Simulation summary

| compound | space group | system | lab value | method | result |
|---|---|---|---|---|---|
| monoclinic Ag$_3$FeV$_2$O$_8$ | C2/c | - | volume 12.84 Å³/atom (293 K, diffraction) | r2SCAN+U | volume 12.8 Å³ per atom |
| La3AlO6 | Cmc21 | at 600 K | - | DFT (r2SCAN) | frequency below which heat is carried in 100 nm grains (50%) 55 cm-1; frequency below which heat is carried in 100 nm grains (90%) 344 cm-1 |
| AgSnO(AsO4) | C2/c | at 300 K | - | DFT (r2SCAN) | lattice thermal conductivity (a) 2.1 W/(m K); lattice thermal conductivity (b) 1.7 W/(m K); lattice thermal conductivity (c) 2.1 W/(m K) |
| TlBr | Cmcm | holes | - | HSE06+SOC | highest power factor over relaxation time (300 K) 6.1 ×10¹⁰ W/(m K² s); highest power factor over relaxation time (600 K) 21 ×10¹⁰ W/(m K² s); highest power factor over relaxation time (900 K) 44 ×10¹⁰ W/(m K² s) |